- Mg₂STe (space group P3m1, No. 156), under biaxial strain of +1% in the (11-20) plane: PBE0@PBE theoretical smallest direct gap 2.916 eV
- anatase (titania), (001) in-plane biaxial strain of +3%, no out-of-plane cell relaxation: DFT-r2SCAN theoretical smallest direct gap 2.667 eV [observed: unstrained TiO2 (anatase, I41/amd): smallest direct gap = 3.98 eV (experiment quoted from earlier work)]
- CdSnF4 (space group R-3m): HSE06@PBE theoretical smallest direct gap 4.654 eV
- SiGe₇ (space group P3m1, No. 156): DFT-r2SCAN theoretical smallest direct gap 0.382 eV
- Sn₃GeO₄ (space group C2/m, No. 12), pressurized to 3 GPa: PBE0@PBE theoretical smallest direct gap 3.255 eV
- Bi₂O₂Te (bismuth oxytelluride) (space group R3m, No. 160): r²SCAN+rVV10 theoretical smallest direct gap 0.632 eV
- MgZnO2 (space group P-4m2), +1.5% biaxial strain in the (001) plane, other dimensions held: PBE+U+D3(BJ) theoretical smallest direct gap 2.075 eV [observed: MgZnO2 (alloy, P63mc): band gap = 4.5 eV (film)]
- Be₄TeO₇ (space group F-43m, No. 216), under biaxial strain of -0.5% in the (111) plane: DFT-PBEsol theoretical smallest direct gap 1.461 eV
- diamond cubic elemental silicon (space group Fd-3m, No. 227): DFT-HSE06 theoretical smallest direct gap 3.310 eV [observed: smallest direct gap = 3.4 eV (298 K, at Γ)]
- Cd₂PbSSe₂ (space group P-3m1, No. 164), under biaxial strain of +3.6% in the (0001) plane: DFT-PBE theoretical smallest direct gap 0.665 eV
- PbGeSSe (space group Pmc21): DFT (LDA) theoretical smallest direct gap 0.875 eV
- B5AlN6 (space group R3): HSEsol theoretical smallest direct gap 6.909 eV
- NaBiTi₂O₆ (NBT) (space group C2/m, No. 12): DFT-HSE06 theoretical smallest direct gap 4.122 eV [observed: Bi0.5Na0.5TiO3 (rhombohedral perovskite, R3c): band gap = 3.07 eV (powder, UV-vis absorption)]
- In₃P₂As (space group Cc, No. 9): PBEsol+D3(BJ) theoretical smallest direct gap 0.247 eV
- alpha-magnesium sulphate, +1.8% shear deformation between [010] and [100]: HSE06@PBE theoretical smallest direct gap 7.524 eV
- ZnCdSe₂ (space group P-4m2, No. 115): HSE06@PBE theoretical smallest direct gap 1.705 eV [observed: ZnCdSe2 (alloy, F-43m): band gap = 2.1 eV (experimental value quoted from Adachi's 2009 compilation)]